DFT results

Q: What does DFT (PBEsol) give for NaAsCO (space group R3m, no. 160)?
A: The electron band mass is 0.64 m_0.

Task: estimate the PET-OMAD-S (machine-learned potential) result for Hf2ZrC2N (space group I4mm, no. 107).
Answer: mean atomic volume 12 Å³/atom

Task: estimate the r2SCAN meta-GGA result for W2GeSi (space group P-6m2, no. 187).
Answer: frequency of the lowest Γ-point optical mode (negative values denote imaginary frequencies) 148.0 cm-1, ab-plane electron-phonon resistivity at room temperature 22.93 μΩ cm, c-axis resistivity due to electron-phonon scattering at room temperature 9.017 μΩ cm, e-ph coupling constant 0.206 and electron mean free path at room temperature 14.37 nm

As measured, PbF2 (cubic, Fm-3m) at ambient pressure has a C11 of 88.8 GPa (single crystal, 300 K) and a C12 of 46.63 GPa (single crystal, 298 K). As measured, PbF2 (fluorite, Fm-3m) at ambient pressure has a shear modulus of 22.43 GPa (single crystal, 298 K, Hill average of single-crystal constants, resonance), a C44 of 24.54 GPa (single crystal) and a Poisson's ratio of 0.334 (298 K, Hill average of single-crystal elastic constants, resonance). As measured, PbF2 (β, Fm-3m) at ambient pressure has a Young's modulus of 60.6 GPa.
Q: What does PET-OMAD-S (machine-learned potential) give for PbF2 (space group Fm-3m) (at 10 GPa)?
A: The modulus of rigidity (Hill average) is 20.38 GPa, the Hill-averaged Young's modulus is 57.85 GPa, the elastic constant C11 is 147.1 GPa, the elastic constant C12 is 105.9 GPa, the elastic constant C44 is 20.22 GPa and the isotropic Poisson ratio (VRH) is 0.419.

Experiment gives unstrained BAs (zincblende, F-43m) a band gap of 1.82 eV.
Task: estimate the DFT (PBEsol) result for cubic BAs (space group F-43m) (-2.4% biaxial strain in the (111) plane).
Answer: calculated band-gap energy 0.9 eV

In experiments on In (I4/mmm), the volume is 26.14 Å³/atom (diffraction).
Task: estimate the PET-OMAD-S (machine-learned potential) result for bcc indium.
Answer: mean atomic volume 26 Å³/atom

Q: What does r2SCAN meta-GGA give for AuCuAl (space group F-43m)?
A: The frequency of the lowest Γ-point optical mode (negative values denote imaginary frequencies) is 154.9 cm-1.

Q: What does r2SCAN meta-GGA give for AlB2-type ZrB2 (space group P6/mmm) (at 2.5 GPa)?
A: The N(E) within ~0.2 eV of E_F is 0.094 states/eV per atom, the direction-averaged Drude plasma frequency is 4.584 eV, the ħω_p,ab is 4.650 eV, the Drude ħω_p (c-axis component) is 4.450 eV, the ⟨ρλ⟩ (orientational average) is 22.62 10⁻¹⁶ Ω m² and the product of resistivity and electron mean free path in the ab plane is 22.00 10⁻¹⁶ Ω m².

In experiments on Cd (P63/mmc), the volume is 21.59 Å³/atom (diffraction).
Task: estimate the r2SCAN meta-GGA result for hcp cadmium (space group P6_3/mmc, no. 194).
Answer: mean atomic volume 22 Å³/atom

In experiments on NaO4I (I41/a), the density is 4.174 g/cm³ (H0_4, tetragonal).
Q: What does r2SCAN meta-GGA give for scheelite-type NaO4I?
A: The ρ_calc is 4.296 g cm⁻³.

Q: What does DFT (PBEsol) give for In3GaN4 (space group P-4m2, no. 115)?
A: The elastic constant C44 is 88.90 GPa, the isotropic Poisson ratio (VRH) is 0.315, the hardness (Vickers, empirical estimate) is 9.257 GPa, the polycrystalline P-wave velocity is 5.788 km/s, the polycrystalline shear wave velocity is 3.006 km/s and the θ_D from the mean sound velocity is 411.8 K.

Experiment gives TaC (Fm-3m) a = 4.445 Å (X-ray diffraction) and a density of 14.48 g/cm³ (fcc).
Q: What does DFT (PBEsol) give for cubic tantalum carbide?
A: The lattice parameter a is 4.443 Å, the ρ_calc is 14.61 g cm⁻³, the mean nearest-neighbour distance is 2.222 Å and the mean nearest-neighbour (NN) distance of tantalum for a coordination number of 6 is 2.222 Å.

Q: What does r2SCAN meta-GGA give for Mg2Sb (space group Fm-3m, no. 225)?
A: The N(E) within ~0.2 eV of E_F is 0.655 states/eV per atom, the Fermi-surface average of v_F is 7.852 10⁵ m/s, the direction-averaged Drude plasma frequency is 6.443 eV and the ⟨ρλ⟩ (orientational average) is 9.510 10⁻¹⁶ Ω m².

Q: What does DFT-LDA give for Pd2Cd3 (space group P-3m1, no. 164)?
A: The elastic constant C33 is 224.0 GPa, the elastic constant C44 is 19.89 GPa, the isotropic Poisson ratio (VRH) is 0.397, the polycrystalline P-wave velocity is 3.976 km/s, the polycrystalline shear wave velocity is 1.644 km/s and the θ_D from the mean sound velocity is 210.0 K.

Q: What does DFT (PBEsol) give for RhMg (space group Pm-3m) (on the lattice of RhAl)?
A: The direction-averaged Drude plasma frequency is 7.647 eV and the ⟨ρλ⟩ (orientational average) is 7.146 10⁻¹⁶ Ω m².

Measurements on TiSi (Pnma) find a formation enthalpy of -143 kJ/mol (mass spectrometry).
Task: estimate the r2SCAN meta-GGA result for B27 titanium monosilicide.
Answer: formation energy per atom -0.8 eV per atom